DFT-PBEsol predicts that Cu [Fm-3m] (+0.5% biaxial strain in the (110) plane) has an electron-phonon resistivity at 300 K of 2 μΩ-cm. Experiment gives unstrained Cu (Fm-3m) a resistivity of 1.72 μΩ cm (bulk).
DFT-PBEsol predicts that Al3Co2 [P-3m1] has an atomic volume of 13 Å³ per atom.
WC gives rock-salt SrO [Fm-3m] (+2.4% shear strain between [001] and [110]) (remark: without LO-TO splitting) a top zone-centre optical mode of 222 1/cm. Experiment gives unstrained SrO (Fm-3m) a highest zone-centre phonon of 224.2 cm⁻¹ (TO mode).
RS-DDH gives Na2Li2CaP2 [R-3m] a calculated VBM–CBM gap of 2.1 eV.
WC gives B2 IrAl [Pm-3m, no. 221] (+2.25% equibiaxial strain in (110)) (remark: without LO-TO splitting) a top zone-centre optical mode of 300 1/cm.
BEEF-vdW gives α′-Ag3In [Pm-3m] (-1% uniaxial strain along [111]) (remark: doubtful: the k-mesh, or the interpolation on it, may be too coarse) an energy relative to the unstrained structure of 0.042 meV per atom and a uniaxial stress (+ tensile, − compressive) of -0.296 GPa.
PET-OMAD-S (machine-learned potential) gives Ag₃In₃TeSe₅ [Cm, no. 8] a transverse elastic wave velocity in the polycrystal of 1.835 km/s and a θD^el of 217.1 K.
DFT-PBEsol predicts that SrCaNBr [P63mc] has an elastic constant C33 of 103.3 GPa, an elastic constant C44 of 29.06 GPa, a Poisson's ratio (Voigt–Reuss–Hill average) of 0.250, a longitudinal wave velocity of the polycrystalline aggregate of 4.845 km/s, a transverse elastic wave velocity in the polycrystal of 2.798 km/s and a θD^el of 331.4 K.
DFT-PBEsol predicts that MgLa₂GeO₆ [R-3, no. 148] has a lowest optical phonon frequency at Γ (imaginary shown as negative) of 23.30 1/cm, a mean high-frequency relative permittivity of 4.779 and an orientationally averaged refractive index in the long-wavelength limit of 2.186.
optB88-vdW predicts that Sn₂S₃Se [Pm, no. 6] (remark: doubtful: it includes the strain energy of another functional's geometry) has an enthalpy of formation of -0.5 eV atom⁻¹.
DFT-PBEsol predicts that L12 CrNi₃ (-2% [001] uniaxial strain) has a DOS near EF (about ±0.2 eV) of 1.103 states/eV per atom, a Fermi velocity averaged over the Fermi surface of 2.103 10⁵ m/s, a spin polarization around the Fermi energy of 79.58 %, a maximum site-projected spin moment of 2.000 Bohr magnetons, an energy relative to the unstrained structure of 2.761 meV per atom and a uniaxial stress (+ tensile, − compressive) of -4.042 GPa.
HISS predicts that Sr2Y [R-3m] (on the lattice of Sr2Ca) has a DOS near EF (about ±0.2 eV) of 1.767 states/eV per atom and a Fermi velocity averaged over the Fermi surface of 2.426 10⁵ m/s.
DFT (r2SCAN) predicts that Hf₂C [P-3m1, no. 164] has a lowest optical phonon frequency at Γ (imaginary shown as negative) of 128.6 1/cm.
PET-OMat-S (machine-learned potential) predicts that KRb₃Sr₄Bi₄ [I4mm, no. 107] has an enthalpy of formation of -0.7 eV atom⁻¹.
DFT (LDA) gives cubic ZrO₂ [Fm-3m, no. 225] (remark: without LO-TO splitting) a top zone-centre optical mode of 592 1/cm. When ZrO2 (monoclinic, P21/c) is measured, the highest zone-centre phonon is 753 cm⁻¹ (powder, Raman spectroscopy).
DFT (r2SCAN) gives Rb₂NaKH₄ [Cmmm, no. 65] a conduction-band effective mass of 0.52 m_e.
DFT (r2SCAN) gives CaAu₂ [Imma, no. 74] a lowest optical phonon frequency at Γ (imaginary shown as negative) of 40.44 1/cm.
SevenNet-l3i5+D3(BJ) (machine-learned potential) gives LaY₃O₄Br₂I₂ [I4mm, no. 107] a shear modulus (VRH average) of 18.79 GPa, an isotropic Young's modulus in the Voigt–Reuss–Hill (VRH) scheme of 45.69 GPa, a highest zone-center phonon frequency of the computed cell of 568.4 1/cm, an excess enthalpy over a mechanical mixture of P4mm Y₂O₂BrI and P4mm La₂O₂BrI of 7.783 meV per atom and a Poisson's ratio (Voigt–Reuss–Hill average) of 0.216.
DD-PBE0 predicts that Mg₂Cd₃Se₅ [R-3m, no. 166] has a calculated VBM–CBM gap of 1.0 eV.
DFT-PBEsol gives MgGeS₃ [R-3, no. 148] a B0 of 77 GPa.
AM05 gives NaHF₂ [Pnnm, no. 58] an atomic volume of 12 Å³ per atom. When NaHF2 (R-3m) is measured, the volume is 11.98 Å³/atom (diffraction).
DFT (r2SCAN) predicts that K₃Ta₂BiO₉ [P-3m1, no. 164] (+0.75% equibiaxial strain in (0001)) has a calculated VBM–CBM gap of 1.8 eV.
DFT-PBEsol gives YInGa2N4 [I-4] (-1.2% biaxial strain in the (001) plane) a static relative permittivity of 12.
B3LYP predicts that Sr₃S₂Se [P-3m1, no. 164] has a calculated minimum direct band gap of 4.227 eV.